When NbCl4 (C2/m) is measured, the volume is 24.57 Å³/atom (diffraction). PET-MAD-S 1.6+D3(BJ) (machine-learned potential) predicts that NbCl4 in C2/m has a volume of 24.5 Å^3/atom. MEAM (force field) predicts that a Co4Pd3(100) slab in C2/m, No. 12 (film 10.4 angstroms in thickness) has a specific surface energy of 2.20 J m⁻². LDA predicts that a film with its surfaces parallel to the (11-20) planes of ordered In0.5Ga0.5N (thickness ≈ 8 Å, indices referred to the ordered cell) has a cell parameter a of 5.449 Å, a b-axis lattice constant of 5.748 Å, an average distance from each atom to its closest neighbor of 1.938 Å and an out-of-plane distance between the outermost atoms of 6.959 Å. PBE gives LuCoMnSi2 in I-4m2 a volume of 14.8 Å^3/atom. PBEsol gives a TiMoN2(11-20) slab in P-6m2, No. 187 (film 8.6 angstroms in thickness) an average distance from each atom to its closest neighbor of 2.041 Å, a separation of the film's two opposite outermost atomic planes of 7.181 Å and a min. internuclear distance of 1.934 Å. LDA gives a Ta-for-Hf substitution (Ta_Hf) (next to 2 C and 4 N) in Hf2CN in P-1, No. 2 (sublattice concentration 1/16) a DOS within ~0.4 eV of EF of 0.240 states/eV per atom. r2SCAN gives a neutral Bi interstitial in Mg3SbBi in P3m1 (under -0.8% of biaxial strain in the (0001) plane, 45-atom cell, from the pure elements) (remark: doubtful: it includes the strain energy of another functional's geometry) an E_form of 2.65 eV. PBE predicts that the (11-20) surface of CsLuS2 in R-3m (8.1 Å film) has a valence band maximum below the vacuum level of 4.18 eV. PBE gives neutral antisite Y on the Ga sublattice (Y_Ga) (7-fold site) in LiYGa4 in P-6m2, No. 187 (36 atoms/cell) a DOS within ~0.4 eV of EF of 0.275 states/eV per atom. PBEsol gives an ordered TiSi0.5Ge0.5(010) slab in Cmmm, No. 65 (film 8.6 angstroms in thickness) a specific surface energy of 1.24 J m⁻². PBE gives ordered InSbSe1.5Te1.5 in Imm2, No. 44 a DOS within ~0.4 eV of EF of 0.396 states/eV per atom. LDA predicts that Si5C3Sn2 in Cm, No. 8 has a DOS within ~0.4 eV of EF of 0.204 states/eV per atom. EAM (force field) predicts that a TaWMo(010) slab in Cmmm, No. 65 (film 6.8 angstroms in thickness) has a specific surface energy of 2.29 J m⁻². r2SCAN gives a neutral Se-on-Pb antisite (next to 1 S and 5 Se) in Pb2SSe in P4/nmm (32-atom cell, from the pure elements) (remark: doubtful: it includes the strain energy of another functional's geometry) an E_form of 2.54 eV. HSE06+D3(BJ) gives a Ga-for-Si substitution (Ga_Si) in 3C-SiC in F-43m, No. 216 (sublattice concentration 1/16) (remark: doubtful) a total spin magnetic moment of the cell of 1 μ_B. LDA gives a 2D slab of NiPS3 in C2/m, No. 12 (number of layers: 1) (remark: not the ground state) a workfunction of 5.28 eV.